{"formula": "ZrGeHf₂O₈", "sg": "P3, #143", "case": "P = 8 GPa", "xc": "HSE06@PBE", "calculated band gap E_g [eV]": 6.04}
{"formula": "HgAg₆Cl₈", "sg": "Fm3̄m, #225", "xc": "DFT-PBEsol", "density ρ [g cm⁻³]": 5.811, "mean NN distance [angstrom]": 2.699, "cell length a [angstrom]": 10.89, "avg. NN distance at the Hg site (6 neighbors) [angstrom]": 2.670}
{"formula": "SiO₂", "sg": "I4₁/amd, #141", "xc": "PBE0", "calculated band gap E_g [eV]": 8.90, "experiment": "SiO2 (amorphous, fused silica): band gap 9.0 eV (298 K)"}
{"formula": "Fe₃TlSe₃", "sg": "P6₃/m, #176", "case": "spin polarisation off", "xc": "DFT-PBE", "cell length a [angstrom]": 8.915, "lattice parameter c [angstrom]": 4.114, "density ρ [g cm⁻³]": 7.140, "mean NN distance [angstrom]": 2.529}
{"formula": "CuPt-ordered In₂SbAs", "sg": "R3m, #160", "xc": "PET-OMAD-S (machine-learned potential)", "cell volume per atom [Å3/atom]": 31.4}
{"formula": "SnSeTe", "case": "isolated sheet, biaxial in-plane strain ε = +2.4%", "xc": "DFT-PBEsol", "remark": "doubtful", "ΔE vs. the undeformed cell [meV/atom]": 10.17}
{"formula": "ZrTiGe₂", "sg": "Pmmn, #59", "xc": "PET-OMat-S (machine-learned potential)", "maximum phonon frequency at Γ (simulation cell) [cm-1]": 286.7}
{"formula": "1T-HfS₂", "sg": "P3̄m1, #164", "case": "+3% equibiaxial strain in (0001), other strain components zero", "xc": "PBE+D3(BJ)", "calculated smallest direct gap [eV]": 1.706}
{"formula": "HfWO₅", "sg": "Pmc2₁, #26", "xc": "DFT-PBE", "remark": "doubtful: it includes the strain energy of another functional's geometry", "ΔE_f [eV/atom]": -2.47}
{"formula": "CdCr₂Se₄ spinel", "xc": "WC", "largest on-site spin moment [μB]": 3.168}
{"formula": "Fe₂CoNi", "sg": "Pmmm, #47", "case": "+1% (001) biaxial strain", "xc": "DFT (LDA)", "cell volume per atom [Å3/atom]": 10.2}
{"formula": "Sc2InN3", "sg": "I4/mmm", "case": "-2.25% uniaxial strain along [001], other dimensions held", "xc": "GW (G0W0 from PBE)", "calculated band gap E_g [eV]": 1.46}
{"formula": "GeS", "case": "isolated sheet, biaxial in-plane strain ε = +1.5%", "xc": "MACE-MPA-0 (machine-learned potential)", "ΔE vs. the undeformed cell [meV/atom]": 2.631, "mean normal membrane stress (tension positive) [N/m]": 0.650}
{"formula": "W₃GeSi₅", "sg": "Fmm2, #42", "xc": "DFT-PBE", "cell volume per atom [Å3/atom]": 14.0}
{"formula": "hexagonal MnTe", "case": "+0.8% (0001) biaxial strain", "xc": "DFT (LDA)", "calculated band gap E_g [eV]": 0.00, "experiment": "MnTe (P63/mmc): band gap 1.3 eV (roughly, an indirect gap, at liquid-helium temperature, on a bulk sample)"}
{"formula": "Ti₂Nb₃N₅", "sg": "P6̄m2, #187", "xc": "DFT-PBEsol", "density of states N(E) averaged over approximately E_F ± 0.2 eV [states/eV per atom]": 0.484}
{"formula": "rutile TiO2", "sg": "P42/mnm", "case": "+1.5% biaxial strain in the (001) plane, other dimensions held", "xc": "SevenNet-l3i5 (machine-learned potential)", "wavenumber of the lowest-lying optical phonon at the Brillouin zone centre (negative if imaginary) [cm-1]": -171.0}
{"formula": "MgHg₂O₃", "sg": "Cmc2₁, #36", "xc": "MACE-MPA-0 (machine-learned potential)", "cell volume per atom [Å3/atom]": 16.1}
{"formula": "GeSnO₄", "sg": "F4̄3m, #216", "xc": "PET-OMat-S (machine-learned potential)", "cell volume per atom [Å3/atom]": 25.1}
{"formula": "CsCl-type MnZn", "xc": "DFT-PBE", "cell volume per atom [Å3/atom]": 13.8, "experiment": "volume 14.47 Å³/atom (diffraction)"}
{"formula": "InGa₃NSb₃", "sg": "R3m, #160", "xc": "PET-OMAD-S (machine-learned potential)", "B_0 [GPa]": 62}
{"formula": "ScAl₃O₆", "sg": "Cm, #8", "case": "+0.5% (100) biaxial strain", "xc": "CHGNet 0.3.0+D3(BJ) (machine-learned potential)", "ΔE vs. the undeformed cell [meV/atom]": 0.455, "average in-plane normal stress (+ tensile, − compressive) [GPa]": 1.471}
{"formula": "HfZrO₄", "sg": "P4̄m2, #115", "case": "+1% equibiaxial strain in (110), other strain components zero", "xc": "DFT-r2SCAN", "calculated band gap E_g [eV]": 4.76}
{"formula": "Zn3SeTe2", "sg": "I-4m2", "xc": "SevenNet-0 (machine-learned potential)", "remark": "without LO-TO splitting", "ω_max(Γ) [cm-1]": 191}
{"formula": "PbZrSe₃", "sg": "P6₃/mmc, #194", "xc": "DFT-PBEsol", "cell volume per atom [Å3/atom]": 25.7}
{"formula": "TaVSi₄", "sg": "P2, #3", "xc": "PET-OMAD-S (machine-learned potential)", "cell volume per atom [Å3/atom]": 13.4}
{"formula": "Zn2SSe", "sg": "P3m1", "xc": "DFT-PBEsol", "remark": "without LO-TO splitting", "ω_max(Γ) [cm-1]": 302}
{"formula": "NaVS₂", "sg": "P3̄m1, #164", "xc": "DFT-HSE06", "largest on-site spin moment [μB]": 1.781}
{"formula": "Sc₂O₃", "sg": "R3m, #160", "xc": "SevenNet-0 (machine-learned potential)", "remark": "without LO-TO splitting", "ω_max(Γ) [cm-1]": 594, "experiment": "Sc2O3 (Ia-3): highest zone-centre phonon 669 cm⁻¹ (powder, Raman)"}
{"formula": "C49 TiSi₂", "sg": "Cmcm, #63", "case": "+0.5% (010) biaxial strain", "xc": "vdW-DF-C09", "density of states N(E) averaged over approximately E_F ± 0.2 eV [states/eV per atom]": 0.272}
{"formula": "In₅As₃Sb₂", "sg": "Imm2, #44", "xc": "SevenNet-0 (machine-learned potential)", "remark": "without LO-TO splitting", "ω_max(Γ) [cm-1]": 193}
{"formula": "MnFeTi₄O₈", "sg": "F4̄3m, #216", "case": "-1% (001) biaxial strain", "xc": "DFT-PBE", "total magnetic moment per atom [Bohr magnetons per atom]": 0.43}